First-principles data

Ir2PdSi2 (P4/mbm) / PET-OMat-S (machine-learned potential) / compression modulus: 238 GPa
TiCo5As (P4/mmm) / PET-OMat-S (machine-learned potential) / compression modulus: 161 GPa
Cu5Zn2Al (I4/mmm) / MACE-MPA-0 (machine-learned potential) / compression modulus: 118 GPa
Hf4Mo (R-3m), on the lattice of Ta4Mo / DFT-PBEsol / compression modulus: 206 GPa
CdTaNi2 (P4/mmm) / DFT-PBEsol / compression modulus: 150 GPa
YPt2B2 (Fddd) / MACE-MPA-0 (machine-learned potential) (remark: doubtful: it relaxed to a cell whose proportions differ from the given one's by over 8%) / compression modulus: 153 GPa
Nb4CrFe3 (P4/mmm) / PET-OMat-S (machine-learned potential) / compression modulus: 189 GPa
Sr2Pd4ZnSi3 (P-4m2) / DFT-PBEsol / compression modulus: 105 GPa
PbGeAs2O8 (C2/m) / DFT-PBEsol / compression modulus: 70 GPa
MgZn8 (I4/mmm) / PET-OMAD-S (machine-learned potential) / compression modulus: 85 GPa
Fe6AlSnC2 (Fm-3m) / MACE-MPA-0 (machine-learned potential) / compression modulus: 201 GPa
Ga4Al2As3Sb3 (P3m1) / MACE-MPA-0 (machine-learned potential) / compression modulus: 53 GPa
TiMoCo6 (P-6m2) / MACE-MPA-0 (machine-learned potential) / compression modulus: 197 GPa
ordered Sr1.5Ca1.5Si5 (C2) / PET-OMat-S (machine-learned potential) / compression modulus: 44 GPa
Zn3SeTe2 (C2/c) / MACE-MPA-0 (machine-learned potential) / compression modulus: 36 GPa
Pb3ZnS4 (P4/mmm) / PET-MAD-S 1.6 (machine-learned potential) / compression modulus: 52 GPa
Ce4Pt3GeIn2 (Amm2) / PET-OMat-S (machine-learned potential) / compression modulus: 85 GPa
BaCdO2 (P4/mmm) / DFT-PBEsol / compression modulus: 93 GPa
MgMoN2 (P-6m2) / PET-OMAD-S (machine-learned potential) / compression modulus: 222 GPa
ZrNi2Si2 (I4/mmm) / DFT-PBEsol / compression modulus: 185 GPa
Mn3Sn (Pm-3n) / DFT-r2SCAN (remark: not the ground state) / compression modulus: 90 GPa [experiment: Mn3Sn (hexagonal kagome, antiferromagnetic, P63/mmc): bulk modulus 64.5 GPa (single crystal, 300 K, resonant ultrasound spectroscopy)]
Nb4Ag (I4/m), lattice parameters set to Mo4Ag values / DFT-r2SCAN / compression modulus: 253 GPa
TaTe2 (R3m), under 6 GPa pressure / BEEF-vdW / compression modulus: 68 GPa
AmAs (R-3m) / DFT-r2SCAN (remark: not the ground state; doubtful) / compression modulus: 61 GPa